DFT results

Formula	Space group	Method	Remark	V/N [A^3/atom]	lab value
LaOBr	P4/nmm	hybrid DFT (HSE06)	doubtful: it relaxed to a cell whose proportions differ from the given one's by over 8%	23.4	volume 21.07 Å³/atom (diffraction)
Hf3NiO	Cmcm, #63	DFT (PBEsol)	-	15.1	-